{"formula": "triclinic NOP", "sg": "P1, No. 1", "xc": "DD-r²SCANH", "calculated band gap E_g [eV]": 7.06}
{"formula": "triclinic As6Mo2SnSr", "sg": "P-1, No. 2", "xc": "r2SCAN meta-GGA", "volume per atom [A^3/atom]": 21.9}
{"formula": "monoclinic Ag3Co3Y", "sg": "P2_1/m, No. 11", "xc": "r2SCAN meta-GGA", "formation enthalpy [eV/atom]": -0.08}
{"formula": "NbO-type MoN", "xc": "r2SCAN meta-GGA", "density [g/cm3]": 7.98, "E_coh [eV/atom]": 5.65, "total density of states (TDOS) at E_F [per eV per atom]": 0.38, "experiment": "MoN (phase not stated): density = 9180 kg/m³, or 9.18 g/cm³"}
{"formula": "Cu2PdGeO5", "sg": "P21", "xc": "r2SCAN meta-GGA", "max. atomic moment [μB]": 0.61, "saturation magnetization [T]": 0.00, "E(lowest non-FM order) − E(FM) [meV per magnetic atom]": -32}
{"formula": "tetragonal BaCuFTe", "sg": "P4/nmm, No. 129", "xc": "HSE06 hybrid DFT", "calculated direct band gap [eV]": 1.94, "calculated band gap with SOC [eV]": 1.72, "experiment": "band gap = 2.3 eV (P4/nmm, 298 K, bulk), band gap = 2.3 eV"}
{"formula": "monoclinic Ga2O5Zn2", "sg": "C2/m, No. 12", "xc": "r2SCAN meta-GGA", "formation enthalpy [eV/atom]": -1.86}
{"formula": "orthorhombic CuO4Y2", "sg": "Cmce, No. 64", "xc": "r²SCAN+U", "largest altermagnetic band splitting [eV]": 0.14, "average altermagnetic spin splitting [eV]": 0.013, "altermagnetic (AM) stabilisation energy ΔE = min(E_non-AM) − min(E_AM) [meV per magnetic atom]": 0.0}